DFT results

| crystal | space group | case | theory | remark | computed energy gap [eV] | experiment |
|---|---|---|---|---|---|---|
| 3R-WS2 | R3m | sheet, 3 layers | HSE06@PBE | - | 1.76 | WS2 (R3m): optical gap = 2.02 eV (film, 1 layer, photoluminescence band centre) |
| (111) Cs₂SnI₆ double perovskite surface | - | 13.9-Å-thick slab | AM05 | - | 0.41 | - |
| (010) VTiSi₂ surface | No. 65 | 4.2-Å-thick slab | LDA | - | 0.00 | - |
| (112̄0) GaAlO₃ surface | No. 160 | 10.8-Å-thick slab | HSE06@PBE | - | 3.99 | GaAlO3 (alloy, R-3c): band gap = 6.45 eV (film, XPS energy-loss onset) |
| (112̄0) GaBP₂ surface | No. 156 | 7.0-Å-thick slab | PBEsol | - | 0.89 | - |
| (010) TiGeO₄ surface | No. 65 | 12.9-Å-thick slab | HSE06 | - | 2.89 | - |
| (100) KAlF₄ surface | No. 119 | 7.3-Å-thick slab | HSE06@PBE | - | 8.56 | - |
| ordered GaTe₀.₂₅Se₀.₇₅ | No. 8 | ultrathin sheet, 2-layer | r²SCAN+D3(BJ) | - | 1.70 | - |
| GeBiSbTe₄ | No. 160 | ultrathin sheet, 1-layer | rVV10 | - | 0.36 | bulk GeBiSbTe4 (trigonal, R-3m): band gap = 0.2 eV |
| AgCuIn₄ | No. 97 | - | PBEsol | - | 0.00 | - |
| ordered Hf₀.₅Zr₀.₅O₂ | No. 7 | - | PBE | - | 3.99 | - |
| (100) Ga₃As₂Sb surface | No. 119 | 10.3-Å-thick slab | HSEsol | - | 1.15 | - |
| SnPtS₄ | No. 10 | ultrathin sheet, 2-layer | LDA | - | 1.13 | - |
| (112̄0) ordered SnS₀.₂Se₀.₈ surface | No. 166 | 8.4-Å-thick slab | PBEsol | - | 0.67 | - |
| Cs2PtH3F3 | Fmm2 | (110) surface, 9.3 Å film | HSE06 | - | 3.92 | - |
| (110) VPtSi surface | No. 216 | 8.1-Å-thick slab | PBEsol | - | 0.00 | - |
| (112̄0) HfSiC₂ surface | No. 160 | 9.9-Å-thick slab | HSE06@PBE | - | 1.50 | - |
| tetradymite-type Sb₂SeTe₂ | - | ultrathin sheet, 2-layer | HSEsol | - | 0.57 | bulk Sb2SeTe2 (R-3m): band gap = 0.34 eV (296 K, optical transmission) |
| beta-MoSi₂ | - | - | PW91 | doubtful: the gap is so narrow that the bands may be crossed or inverted | 0.05 | - |
| PbSnSSe | No. 160 | - | optB88-vdW | - | 0.17 | - |
| β-NaFeO2-type MgSiN₂ | - | - | HSE06@PBE | - | 5.49 | band gap = 5.6 eV (wurtzite-type superstructure, orthorhombic, powder, X-ray absorption and emission spectroscopy) |
| (110) zinc-blende GaP surface | - | 11.7-Å-thick slab | PBE0@PBE | - | 2.50 | bulk GaP (F-43m): band gap = 2.26 eV (approximate) |
| B4 MgS | - | - | PBEsol+D3 | - | 3.38 | - |
| HfZrTi2O8 | C222 | - | GLLB-SC | - | 4.43 | - |
| tetragonal SiS2 | I-42d | (110) surface, 6.0 Å film | PBEsol | - | 2.23 | - |
| ordered Hf₀.₅Zr₀.₂₅Ti₀.₂₅O₂ | No. 6 | - | r2SCAN | - | 3.49 | - |
| CdZnSnO4 | Imma | - | optB88-vdW | - | 0.28 | - |
| CoNiGe2 | Pmc21 | - | PBE | - | 0.00 | - |
| (100) Mn₂Sb surface | No. 129 | 7.7-Å-thick slab | LDA | not the ground state | 0.00 | - |
| (112̄0) ordered CdSe₀.₅Te₀.₅ surface | No. 160 | 6.8-Å-thick slab | HSE06@PBE | - | 2.07 | - |
| stishovite (SiO₂) | - | (110) surface, 5.9-Å-thick slab | HSE06@PBE | - | 6.25 | bulk SiO2 (P42/mnm): optical gap = 8.75 eV (single crystal, 290 K, optical absorption threshold) |
| (111) diamond cubic Si surface | - | 18.9 Å thick hydrogen-passivated film | HSEsol | - | 1.42 | bulk Si (diamond cubic, Fd-3m): band gap = 1.12 eV (300 K, absorptance spectroscopy with Tauc analysis) |